DFT results

crystal, symmetry, system, method, remark, maximum zone-center phonon frequency (no LO-TO splitting) [cm^-1], observed
beta-indium(II) selenide, P63/mmc, "+1% [11-20] uniaxial strain, lateral dimensions fixed", PET-OMAD-S+D3(BJ) (machine-learned potential), without LO-TO splitting, 227, "unstrained InSe (P63/mmc): highest zone-centre phonon 226.7 cm⁻¹ (single crystal, Raman)"
ZrTaW2Ge2, P4mm, cell parameters taken from ZrTaV2Ge2, HSE06, without LO-TO splitting, 305, -
SbP3O4F4, P1, cell parameters taken from SbAs3O4F4, HSE06+D3(BJ), without LO-TO splitting, 965, -
TiPtSSe3, Pm, -0.75% equibiaxial strain in (100), rVV10, without LO-TO splitting, 399, -
cubic spinel cadmium indium oxide, -, "+1% [001] uniaxial strain, lateral dimensions fixed", HSE06, without LO-TO splitting, 602, -
Mg2Zn2S3Te, Cmmm, -, AM05, without LO-TO splitting, 298, -
spinel MgV2O4, -, uniaxial [001] strain of +0.8%, PBEsol, not the ground state; without LO-TO splitting, 672, -
KIF2, P63/mmc, -, r2SCAN, without LO-TO splitting, 468, -